DFT results

## AgAu$_{3}$Sn [Cm, no. 8]
r2SCAN+rVV10 results
remark: doubtful: it includes the strain energy of another functional's geometry
ΔH$_{mix}$ relative to Ag$_{4}$Sn (I4/m) and Au$_{4}$Sn (I4/m): -33.97 meV/atom

## Sc$_{3}$Zn$_{2}$Cd [P4/mmm, no. 123], on the lattice of Sc3Zn2In
r2SCAN results
phonon-induced electrical resistivity parallel to the basal plane at 300 K: 28.01 micro-ohm cm
300 K lattice-scattering resistivity along c: 28.71 micro-ohm cm
electron-phonon mass enhancement parameter λ: 0.309
electron mean free path (EMFP) at 300 K: 4.972 nm

## RbNa$_{2}$P [Pmmn, no. 59]
PBEsol+D3(BJ) results
electron effective mass: 0.10 mₑ

## SrMg$_{2}$Sn$_{2}$ [I4/mmm, no. 139], +2.4% uniaxial strain along [110], other dimensions held
vdW-DF-cx results
density of states within about 0.2 eV of the Fermi energy: 0.374 states/eV per atom
strain energy E$_{s}$: 3.057 meV/atom
uniaxial stress (tension positive): 1.402 GPa

## Pt2Si [I4/mmm], -2.4% biaxial strain in the (100) plane
r2SCAN results
remark: without LO-TO splitting
highest Γ-point phonon frequency: 364 cm^-1

## spinel MgV2O4 [Fd-3m]
r2SCAN+D3(BJ)-ATM results
remark: not the ground state
atomic volume: 10 Å³ per atom
measured: volume 10.66 Å³/atom (diffraction)

## ZrAuSn$_{2}$ [P4/mmm, no. 123]
r2SCAN results
heat of formation: -0.3 eV/atom

## YCoAl5 [P4/mmm], +1% uniaxial strain along [100]
PBEsol results
density of states within about 0.2 eV of the Fermi energy: 0.275 states/eV per atom
strain energy E$_{s}$: 1.030 meV/atom
uniaxial stress (tension positive): 1.931 GPa

## Mg$_{2}$CdZnO$_{4}$ [I-42m, no. 121]
MACE-MPA-0+D3(BJ) (machine-learned potential) results
heat of formation: -2.1 eV/atom

## Ba$_{2}$AlNbO$_{6}$ [Fm-3m, no. 225]
MACE-MPA-0+D3(BJ) (machine-learned potential) results
bulk elastic modulus: 171 GPa

## Ta$_{2}$WO$_{8}$ [Cm, no. 8], +2.25% biaxial strain in the (001) plane
r2SCAN results
lowest zone-centre optic mode frequency (negative when imaginary): -310.2 cm^-1

## 3R-MoS2 [R3m]
LDA results
computed minimum direct band gap: 1.717 eV